Simulation summary

At the DSH level, Sc2In3AlN6 (P31m) shows a calculated widest DOS gap near the Fermi level EF of 2.705 eV and a calculated highest occupied to lowest unoccupied eigenvalue gap of 2.705 eV.

According to HSE06, rhombohedral In3Ga4As7 (R3) has a calculated widest DOS gap near the Fermi level EF of 0.841 eV and a calculated highest occupied to lowest unoccupied eigenvalue gap of 0.841 eV.

According to PBEsol, monoclinic Si10C9Br (Cm) (distant pair) has a calculated widest DOS gap near the Fermi level EF of 0.392 eV and a calculated highest occupied to lowest unoccupied eigenvalue gap of 0.000 eV.

According to DD-r2SCANH, Pb substituting for Mg in Mg3N2 (Ia-3) (1 in 24) has a calculated widest DOS gap near the Fermi level EF of 1.959 eV and a calculated highest occupied to lowest unoccupied eigenvalue gap of 1.959 eV. Experiment gives undoped Mg3N2 (Ia-3) a band gap of 2.8 eV.

At the r²SCAN level, MnAlGe (Pnma) shows a calculated widest DOS gap near the Fermi level EF of 0.684 eV and a calculated highest occupied to lowest unoccupied eigenvalue gap of 0.684 eV. Measurements on MnAlGe (P4/nmm) find a band gap of 0 eV (metallic, no gap).

According to HISS, a Mg atom occupying a Cd lattice site (site 2 of 3) in rhombohedral Cd5HgSSe5 (R3) (site fraction 1/10) has a calculated widest DOS gap near the Fermi level EF of 1.848 eV and a calculated highest occupied to lowest unoccupied eigenvalue gap of 1.848 eV.

According to r2SCAN+rVV10, Sn substituting for Ga in InGa2AlSb4 (P-42m) (1 in 8) has a calculated widest DOS gap near the Fermi level EF of 0.335 eV and a calculated highest occupied to lowest unoccupied eigenvalue gap of 0.000 eV.

According to mBEEF, a neutral missing O atom in trigonal BaMgO2 (P3121) (calculated in a cell of 36 atoms) has a calculated widest DOS gap near the Fermi level EF of 2.346 eV and a calculated highest occupied to lowest unoccupied eigenvalue gap of 1.850 eV.

At the DD-RSH-CAM level, a neutral Al-on-Ga antisite defect (site 1 of 2) in monoclinic InGa3Al4As8 (C2) (calculated in a cell of 32 atoms) shows a calculated widest DOS gap near the Fermi level EF of 1.670 eV and a calculated highest occupied to lowest unoccupied eigenvalue gap of 1.670 eV.

At the LDA level, a neutral Mg-on-In antisite defect in cubic MgInCl3 (Pm-3m) (calculated in a cell of 40 atoms) (remark: doubtful: the cell's symmetry or starting geometry may have kept it from a lower structure) shows a calculated widest DOS gap near the Fermi level EF of 1.835 eV and a calculated highest occupied to lowest unoccupied eigenvalue gap of 0.540 eV.

At the GW (G0W0 from r2SCAN) level, a neutral P-on-Co antisite in KH2CoPO5 (Pmn21) (40-atom cell) (remark: doubtful) shows a calculated widest DOS gap near the Fermi level EF of 1.526 eV.

According to r2SCAN+D3(BJ), InGaZnO4 (Cmcm) has a calculated widest DOS gap near the Fermi level EF of 1.621 eV and a calculated highest occupied to lowest unoccupied eigenvalue gap of 1.621 eV. In the lab, InGaZnO4 (R-3m) shows a band gap of 3.5 eV (single crystal).

According to HSE06, a P atom occupying a Si lattice site (site 5 of 7) in monoclinic SnSi7 (P2/m) (site fraction 1/28) has a calculated widest DOS gap near the Fermi level EF of 0.245 eV and a calculated highest occupied to lowest unoccupied eigenvalue gap of 0.000 eV.

According to r²SCAN, Bi substituting for S in AgCNS (C2/c) (1 in 8) has a calculated widest DOS gap near the Fermi level EF of 1.492 eV and a calculated highest occupied to lowest unoccupied eigenvalue gap of 0.454 eV. As measured, AgCNS (C2/c) has a band gap of 3.4 eV (powder, nanostructure, diffuse reflectance).

At the HSE06 level, a Mn atom occupying a Zn lattice site in monoclinic Ba2ZnO3 (C2/c) (site fraction 1/4) shows a calculated widest DOS gap near the Fermi level EF of 3.225 eV, a calculated highest occupied to lowest unoccupied eigenvalue gap of 3.225 eV and a total spin moment ms of the cell of 5 Bohr magnetons.

According to PBEsol+U, a vanadium atom occupying a Hf lattice site in tetragonal hafnium(IV) oxide (25% V substitution) has a calculated widest DOS gap near the Fermi level EF of 1.468 eV and a calculated highest occupied to lowest unoccupied eigenvalue gap of 1.468 eV. Experiment gives undoped HfO2 (phase not stated) a band gap of 5.5 eV (bulk).

At the r²SCAN level, orthorhombic Pb3SnSe4 (Pmn21) shows a calculated widest DOS gap near the Fermi level EF of 0.475 eV and a calculated highest occupied to lowest unoccupied eigenvalue gap of 0.475 eV.

According to DD-RSH-CAM, rhombohedral ZnIn2SiO6 (R-3) has a calculated widest DOS gap near the Fermi level EF of 4.490 eV and a calculated highest occupied to lowest unoccupied eigenvalue gap of 4.490 eV.

According to HSE06, a Se atom occupying a Cu lattice site in stannite Cu2HgGeS4 (I-42m) (site fraction 1/8) has a calculated widest DOS gap near the Fermi level EF of 0.476 eV and a calculated highest occupied to lowest unoccupied eigenvalue gap of 0.000 eV. In experiments on undoped Cu2HgGeS4 (high-temperature orthorhombic, Pmn21), the band gap is 1.6 eV.

According to evGW0@r2SCAN, tetragonal Cs2InF5 (P4/mmm) has a calculated widest DOS gap near the Fermi level EF of 9.230 eV and a calculated highest occupied to lowest unoccupied eigenvalue gap of 9.230 eV.

According to HISS, cubic ZrRuFeSn (F-43m) has a calculated widest DOS gap near the Fermi level EF of 1.795 eV and a calculated highest occupied to lowest unoccupied eigenvalue gap of 1.795 eV.

According to r2SCANh, a neutral missing Sc atom in monoclinic ScMoO4F (C2/m) (calculated in a cell of 28 atoms) has a calculated widest DOS gap near the Fermi level EF of 2.527 eV, a calculated highest occupied to lowest unoccupied eigenvalue gap of 1.759 eV, a total spin moment ms of the cell of 3 Bohr magnetons and a largest local magnetic moment (spin contribution) of 0.744 Bohr magnetons.

At the HSE06 level, Y2Sc5InN8 (R3m) shows a calculated widest DOS gap near the Fermi level EF of 1.184 eV and a calculated highest occupied to lowest unoccupied eigenvalue gap of 1.184 eV.

At the AM05+U level, ordered chalcopyrite zinc tin diphosphide shows a calculated widest DOS gap near the Fermi level EF of 0.896 eV and a calculated highest occupied to lowest unoccupied eigenvalue gap of 0.896 eV. Experimentally, ZnSnP2 (I-42d) has a band gap of 1.45 eV (chalcopyrite).